Calculated properties

crystal; symmetry; system; experiment; theory; remark; result
Ir2PtNi; I-4m2; +1.5% biaxial strain in the (001) plane; -; WC; -; "density of states within about 0.2 eV of the Fermi energy 1.217 states/eV per atom; mean carrier speed at the Fermi energy 3.288 10⁵ m/s"
delta′-dititanium nitride; -; (100) biaxial strain, ε_∥ = -3%, ε_⊥ = 0; -; SOGGA11; -; "density of states within about 0.2 eV of the Fermi energy 0.446 states/eV per atom; strain energy 33.38 meV/atom; mean in-plane stress (negative in compression) -14.24 GPa"
TiTa2Nb3N6; P3m1, no. 156; -; -; r²SCAN; -; cell volume per atom 11 A^3/atom
Tl3Ga3SeS2Te3; P1, no. 1; -; -; MACE-MPA-0+D3(BJ) (machine-learned potential); -; softest optical mode frequency at q = 0 (negative if unstable) 36.85 cm^-1
anti-Ruddlesden–Popper Ca4Bi2O; -; sheared by +4.5% between the [001] and [110] axes; -; GGA-PBEsol; without LO-TO splitting; maximum zone-center phonon frequency (no LO-TO splitting) 313 cm^-1
Al4N3P; P-43m; +1.5% biaxial strain in the (001) plane; -; MS0; -; cell volume per atom 13 A^3/atom
Sc4Cu3; R-3m; -; -; GGA-PBEsol; -; "elastic stiffness c33 118.4 GPa; elastic stiffness c44 34.54 GPa; ν (Hill average) 0.336; longitudinal sound speed in the polycrystalline material 4.945 km s⁻¹; aggregate shear-wave velocity V_S 2.460 km s⁻¹; Debye temperature from elastic constants 312.2 K"
BaBi2O6; P-31m, no. 162; -; -; PET-OMat-S (machine-learned potential); -; "elastic stiffness c44 24.85 GPa; Γ-point frequency of the computational cell's topmost phonon branch 536.0 cm^-1; ν (Hill average) 0.315; longitudinal sound speed in the polycrystalline material 3.950 km s⁻¹; aggregate shear-wave velocity V_S 2.054 km s⁻¹; Debye temperature from elastic constants 259.5 K"
magnesite (magnesium carbonate); R-3c, no. 167; -; thermal conductivity 5.83 W/(m K) (magnesite, polycrystal, 298 K), thermal conductivity 5.83 W/(m K) (magnesite), thermal conductivity 5.83 W/(m K) (magnesite, polycrystal, 298 K, average over crystal orientations); PET-OMat-S (machine-learned potential); -; "directionally averaged lattice thermal conductivity κ_L at 300 K 14.49 W/mK; basal-plane (⊥ c) lattice thermal conductivity at T = 300 K 14.74 W/mK; lattice contribution to the c-axis thermal conductivity at 300 K 13.98 W/mK; directionally averaged lattice thermal conductivity at 300 K without isotope scattering 14.82 W/mK"
Ti2Al; P6_3/mmc, no. 194; -; -; MACE-MPA-0 (machine-learned potential); -; enthalpy of formation -0.3 eV per atom
ordered Sc0.25Ga0.25Al0.5N; Cm, no. 8; -; -; GGA-PBEsol; -; "aggregate shear-wave velocity V_S 4.427 km s⁻¹; Debye temperature from elastic constants 651.0 K"
manganese aluminium boride MAB phase; -; -; ordered moment 0.71 μB (for Mn, at 1.6 K, by neutron diffraction); r²SCAN; -; "density of states within about 0.2 eV of the Fermi energy 0.318 states/eV per atom; spin polarization near the Fermi level 65.31 %; largest on-site spin moment 0.535 Bohr magnetons"
Ba2TlSbO6; I4/m, no. 87; external pressure of 12 GPa; -; GGA-PBEsol; -; calculated band-gap energy 1.0 eV
CaMg2Sb2O8; P-3, no. 147; -; -; GGA-PBEsol; -; electron effective mass m* 0.45 m_e
BeZn4S2Se3; R3m, no. 160; -; -; r2SCAN+rVV10; -; enthalpy of formation -0.9 eV per atom
HfTi2S6; P-31m; -; -; HSE06+D3(BJ); -; softest optical mode frequency at q = 0 (negative if unstable) 74.94 cm^-1
NaKHgTe; F-43m, no. 216; -; -; GGA-PBEsol; -; bulk modulus B 20 GPa
RbLi2SbBr6; R-3, no. 148; -; -; GGA-PBEsol; -; "isotropic shear modulus μ (Hill approximation) 6.60 GPa; E_VRH 16.88 GPa; elastic stiffness c11 28.11 GPa; elastic stiffness c12 9.01 GPa; elastic stiffness c13 6.09 GPa"
NaLiSrSe2; P3m1, no. 156; -; -; HSE; -; calculated band-gap energy 3.6 eV
TiMo2TaSi4; Pmm2, no. 25; uniaxially strained by +3% along [010]; -; r²SCAN; -; softest optical mode frequency at q = 0 (negative if unstable) 88.33 cm^-1
zinc aluminum selenide; P-42m, no. 111; -; -; HSE; -; enthalpy of formation -1.0 eV per atom
InSiS3; P-31m, no. 162; -1% biaxial strain parallel to (0001); -; rVV10; -; "strain energy 2.113 meV/atom; mean in-plane stress (negative in compression) -1.486 GPa"
Li2CdSiSe3Te; Cm, no. 8; -; -; r²SCAN; -; cell volume per atom 25 A^3/atom
Ca3SeC3; Cmmm; -; -; GGA-PBEsol; -; electron effective mass m* 0.37 m_e
In6GaAs7; R3m, no. 160; -; -; r2SCAN50; -; calculated smallest direct gap 2.580 eV
Sr2CdMoO6; I4/m, no. 87; constrained to the Sr2ZnMoO6 lattice; -; HSE12; -; calculated band-gap energy 4.2 eV
HfAuAl; F-43m, no. 216; -; -; rSCAN; -; m_h* (harmonic average over directions) 0.943 m_e
Heusler TiPd2Sn; Fm-3m; -; -; r2SCAN+SOC; -; "density of states within about 0.2 eV of the Fermi energy 0.580 states/eV per atom; mean carrier speed at the Fermi energy 3.680 10⁵ m/s"
Co2CuSi2; P4/mbm, no. 127; -; -; GGA-PBEsol; without LO-TO splitting; maximum zone-center phonon frequency (no LO-TO splitting) 475 cm^-1
La2AgCu; P4/mmm, no. 123; -; -; HSE; -; "density of states within about 0.2 eV of the Fermi energy 0.643 states/eV per atom; mean carrier speed at the Fermi energy 5.775 10⁵ m/s; isotropic shear modulus μ (Hill approximation) 21.41 GPa; E_VRH 56.27 GPa; elastic stiffness c11 81.63 GPa; elastic stiffness c12 34.13 GPa"
NaLiCdO2; C2/m, no. 12; -; -; HSEsol; -; softest optical mode frequency at q = 0 (negative if unstable) 52.20 cm^-1
CSi7; Pm, no. 6; -; -; r²SCAN; -; density of states within about 0.2 eV of the Fermi energy 0.050 states/eV per atom